formula, space group, case, method, remark, result, measured
L12 LaSn3, Pm-3m, -, PBEsol, -, mean density of states in a window of roughly ±0.4 eV centred on EF 0.558 states/eV per atom, -
FePdAs2Se2, No. 4, -, MACE-MPA-0 (machine-learned potential), -, cell volume per atom 17.5 Å3/atom, -
CrSb2, Pnnm, "(001) surface, 7.8 Å film", MACE-MPA-0 (machine-learned potential), not the ground state, surface energy 0.71 J/m^2, -
SnSi2Ge3, No. 5, -, PBE, -, cell volume per atom 24.5 Å3/atom, -
YCI, -, "neutral V(Y) defect in a sheet, 24-atom simulation cell, with respect to the elemental phases", PBEsol, -, defect formation energy 4.57 eV, -
Mo2SeTe3, Pmn21, "sheet, 1 layer", vdW-DF-cx, -, calculated lowest direct band-gap energy E_dir 1.156 eV, -
Al4Hf2C5, No. 12, -, PBE, -, unit cell dimension a 5.768 angstrom; b 3.330 angstrom; cell length c 13.79 angstrom, -
TiIn3O6, No. 146, -, revPBE, doubtful, mean density of states in a window of roughly ±0.4 eV centred on EF 0.280 states/eV per atom; electron spin polarization in an energy window around EF 46.55 %, -
stishovite (silicon dioxide), -, "(1 1 0)-oriented surface, film thickness 6.0 Å", HSE06, -, calculated lowest direct band-gap energy E_dir 5.813 eV, "bulk SiO2 (P42/mnm): optical gap = 8.75 eV (single crystal, 290 K, optical absorption threshold)"
NbTa2Si6, No. 21, -, PBEsol, -, mean density of states in a window of roughly ±0.4 eV centred on EF 0.314 states/eV per atom, -
Ge2PBr, No. 31, "2D sheet, 1 layer thick", LDA, -, calculated bandgap 1.14 eV, -
BiSbSeTe2, -, sheet, HSE06@PBE, doubtful, electron affinity χ 4.32 eV, -
TiNbCo4, No. 216, "neutral Co(Nb) defect, 24 atoms/cell", r2SCAN, doubtful, total spin magnetic moment of the cell 22.66 Bohr magnetons, -
Ca2NH (calcium nitride hydride), No. 164, "O(N) defect, 1/9 substitution", PBE, -, unit cell dimension a 3.503 angstrom; cell length c 6.112 angstrom; average bond length at the dopant site (6 nearest neighbors) 2.425 angstrom; ΔV_atom/V_atom -1.064 %, -
NiAsSe, No. 198, "P(Se) defect, 1/8 substitution", PBE, -, unit cell dimension a 5.849 angstrom; average bond length at the dopant site (4 nearest neighbors) 2.362 angstrom; ΔV_atom/V_atom -1.576 %, -
InGaAl4As6, No. 3, "neutral Ga(i) defect, 24-atom simulation cell, with respect to the elemental phases", WC, doubtful: it includes the strain energy of another functional's geometry, defect formation energy 2.50 eV, -
rock-salt scandium monoselenide, -, "(0 0 1)-oriented surface, film thickness 21.6 Å", PET-OMat-S (machine-learned potential), -, surface energy 0.23 J/m^2, -
AgAlO2, P63/mmc, "N substituting for O, 1 in 16", PBEsol, -, substitution energy E_sub 4.88 eV, -
Sc2Ni2In, No. 127, "(1 0 0)-oriented surface, film thickness 3.5 Å", PBE, -, WF 3.16 eV, -
Mg3ZnS3Te, No. 38, -, PBE, -, mean bond length at the Mg site for 4-fold coordination 2.538 angstrom, -
In4AlP3As2, No. 8, "S(P) defect (next to 4 In), 1/9 substitution", PBEsol, -, unit cell dimension a 7.253 angstrom; b 4.180 angstrom; cell length c 17.10 angstrom; average bond length at the dopant site (4 nearest neighbors) 2.628 angstrom; ΔV_atom/V_atom 1.166 %, -
Ga3PAsSb, No. 44, "(0 1 0)-oriented surface, film thickness 4.1 Å", PET-OMAD-S (machine-learned potential), -, surface energy 0.54 J/m^2, -
FeTeS, Pmn21, "(010) surface, 9.6 Å film", PBEsol, doubtful, mean nearest-neighbor separation 2.268 angstrom; height difference between the highest and lowest nuclei in the film 9.570 angstrom; minimum interatomic distance 2.161 angstrom, -
CaSrF4, No. 166, -, PBEsol, -, unit cell dimension a 3.967 angstrom; cell length c 19.35 angstrom, -